When NO2Cl in Cmc21 is calculated with r²SCAN+D4, the magnetic moment per atom is 0.00 μ_B/atom. When RhFeCrGe in F-43m is calculated with r²SCAN, the magnetic moment per atom is 0.00 μ_B/atom. When RhFeCrGe (alloy, Fm-3m) is measured, the saturation moment per atom is 0.725 μB (3 K, saturation magnetisation from M-H curve). We ran r²SCAN+U on Mn7O6F2 in Cm and found that its magnetic moment per atom is 0.33 μ_B/atom. We ran r²SCAN on CdBe2As2 in P-3m1 and found that its magnetic moment per atom is 0.00 μ_B/atom. When Cs3FeO5P in Cc is calculated with r²SCAN+U, the magnetic moment per atom is 0.00 μ_B/atom. We ran vdW-DF3-opt2 on RaPtO3 in C2/m and found that its magnetic moment per atom is 0.00 μ_B/atom. When LaCBr in C2/m is calculated with r²SCAN, the magnetic moment per atom is 0.00 μ_B/atom. We ran HSE on ordered Na1.5Li0.5WO4 in R-3m and found that its magnetic moment per atom is 0.00 μ_B/atom.